First-principles data

Q: What does DFT (r2SCAN) give for Co3 Ga4 Mn1 (I4/mmm)?
A: The max. atomic moment is 2.90 μB, the magnetization is 0.00 T, the magnitude of the spin polarization at the Fermi level is 0.00 % and the energy change from FM to the most stable non-FM ordering is -35 meV per magnetic atom.

Task: estimate the r2SCAN+rVV10 result for Ga2 Se4 V1 (P-3m1).
Answer: max. atomic moment 2.35 μB, magnetization 0.00 T and energy change from FM to the most stable non-FM ordering -50 meV per magnetic atom

Task: estimate the r2SCAN+rVV10 result for SrPaCl6 (R-3) (remark: the magnetic order is undecided).
Answer: max. atomic moment 0.93 μB, magnetization 0.05 T and energy change from FM to the most stable non-FM ordering 0.0 meV per magnetic atom

Q: What does hybrid DFT (HSE06) give for Gd4SnSe3 (I4/mmm) (remark: the magnetic order is undecided)?
A: The max. atomic moment is 7.11 μB, the magnetization is 0.00 T and the energy change from FM to the most stable non-FM ordering is -6 meV per magnetic atom.

Q: What does hybrid DFT (HSE06) give for Lu2 Ni1 O6 Rh1 (P2_1/c)?
A: The max. atomic moment is 1.66 μB, the magnetization is 0.107 T and the energy change from FM to the most stable non-FM ordering is 3 meV per magnetic atom.

Task: estimate the DFT (r2SCAN) result for Cr2 Ge5 Ti4 (Ibam).
Answer: max. atomic moment 2.41 μB, magnetization 0.00 T, magnitude of the spin polarization at the Fermi level 0.00 % and energy change from FM to the most stable non-FM ordering -148 meV per magnetic atom

Q: What does DFT (r2SCAN) give for CaMnSe2 (R-3m)?
A: The max. atomic moment is 4.49 μB, the magnetization is 0.00 T and the energy change from FM to the most stable non-FM ordering is -5 meV per magnetic atom.

Q: What does r2SCAN+U give for Cs2V5O13 (I4mm)?
A: The max. atomic moment is 0.61 μB, the magnetization is 0.00 T and the energy change from FM to the most stable non-FM ordering is -5 meV per magnetic atom.

Q: What does hybrid DFT (HSE06) give for Ca1 Fe1 O3 (P2_1/c)?
A: The max. atomic moment is 3.85 μB and the magnetization is 0.88 T.
When it is measured, the ordered moment is 3.5 μB (for Fe, the larger of two sites' moments, by neutron diffraction).

Q: What does DFT (r2SCAN) give for Fe4 Y1 Zr1 (F-43m)?
A: The max. atomic moment is 2.56 μB, the magnetization is 0.86 T and the magnitude of the spin polarization at the Fermi level is 16 %.

Q: What does DFT (r2SCAN) give for Sc7 Tl3 (Immm) (remark: the magnetic order is undecided)?
A: The max. atomic moment is 0.49 μB, the magnetization is 0.20 T, the magnitude of the spin polarization at the Fermi level is 75 % and the energy change from FM to the most stable non-FM ordering is 0.0 meV per magnetic atom.

Q: What does r2SCAN+U give for Ca2FeAlO5 (Ima2)?
A: The max. atomic moment is 3.88 μB, the magnetization is 0.00 T and the energy change from FM to the most stable non-FM ordering is -222 meV per magnetic atom.

Task: estimate the r2SCAN+U result for Ba8 Mn8 O23 (Cm).
Answer: max. atomic moment 3.14 μB, magnetization 0.00 T and energy change from FM to the most stable non-FM ordering -77 meV per magnetic atom

Q: What does DFT (r2SCAN) give for Fe7Ni5 (P4/mmm)?
A: The max. atomic moment is 2.95 μB, the magnetization is 1.98 T, the magnitude of the spin polarization at the Fermi level is 58 % and the energy change from FM to the most stable non-FM ordering is 19 meV per magnetic atom.

Q: What does DFT (r2SCAN) give for Ge1 Mn2 Ru1 (F-43m)?
A: The max. atomic moment is 3.52 μB, the magnetization is 0.00 T, the magnitude of the spin polarization at the Fermi level is 0.00 % and the energy change from FM to the most stable non-FM ordering is -113 meV per magnetic atom.

Q: What does revTPSS give for Mn3Ni (I4/mmm)?
A: The max. atomic moment is 2.35 μB, the magnetization is 0.00 T and the magnitude of the spin polarization at the Fermi level is 0.00 %.